crystal  space group  functional  result  expt.
usovite-type Ba<sub>2</sub>CaMnV<sub>2</sub>F<sub>14</sub>  -  HSE06  sizes of the largest moments within atomic spheres (Mn) 4.21 μB; sizes of the largest moments within atomic spheres (V) 1.51 μB  -
Sb  Pmma  r2SCAN+rVV10  volume 29.8 Å³ per atom  Sb (R-3m): volume 30.14 Å³/atom (diffraction)
triclinic C<sub>12</sub>H<sub>12</sub>BN<sub>8</sub>O<sub>4</sub>PbRe  P-1, #2  r2SCAN+rVV10  electron mass within layers 34 m_e; electron density of states mass 14 m_e; effective density of conduction states at 300 K 1.3e+21 per cm³; distance to the next conduction band 0.00 eV; hole mass 6.4 m_e; hole mass within layers 4.9 m_e  -
hexagonal La3MnAlS7  P63  r2SCAN  quadrupole coupling size (Mn) 4.20 MHz; highest NQR line (Mn) 1.26 MHz; field gradient Vzz (Al) -0.47 ×10²¹ V/m²; field gradient's asymmetry (Al) 0.00; quadrupole coupling size (Al) 1.66 MHz; highest NQR line (Al) 0.498 MHz  -
ZrTi3Zn  Cmcm  r2SCAN  mean Bader charge (Zr) 0.68 e; mean Bader charge (Ti) 0.31 e; mean Bader charge (Zn) -1.61 e  -
monoclinic barium copper beryllium fluoride BaCuBe<sub>2</sub>F<sub>8</sub>  C2/m, #12  r2SCAN  electron density of states mass 15 m_e; effective density of conduction states at 300 K 1.4e+21 per cm³; distance to the next conduction band of its spin 3.83 eV; distance to the conduction bottom of the other spin 3.79 eV; hole mass 15 m_e; hole density of states mass 13 m_e  -
orthorhombic Ti<sub>5</sub>MnIr<sub>6</sub> intermetallic  Immm, #71  r2SCAN  elastic constant (C11) 336 GPa; elastic constant (C12) 170 GPa; elastic constant (C13) 181 GPa; elastic constant (C22) 374 GPa; elastic constant (C23) 177 GPa; elastic constant (C33) 345 GPa  -
monoclinic Ti<sub>6</sub>MnAl<sub>3</sub> intermetallic  P2<sub>1</sub>/m, #11  r2SCAN  formation energy -0.29 eV per atom  -
monoclinic La<sub>4</sub>AuAl intermetallic  P2<sub>1</sub>/m, #11  r2SCAN  formation energy -0.44 eV per atom  -
CeFe3B2  Cmmm  r2SCAN  field gradient Vzz (B) -0.19 ×10²¹ V/m²; field gradient's asymmetry (B) 0.05; quadrupole coupling size (B) 0.190 MHz; highest NQR line (B) 0.095 MHz  -
orthorhombic francium thallium fluoride Fr<sub>2</sub>TlF<sub>3</sub>  Cmcm, #63  r2SCAN  volume 26.8 Å³ per atom  -
orthorhombic lithium copper chloride Li<sub>2</sub>CuCl<sub>3</sub>  Imm2, #44  r2SCAN shifted to the HSE06 gap  refractive index at 589 nm (along a) 1.72; refractive index at 589 nm (along b) 1.71; refractive index at 589 nm (along c) 1.71  -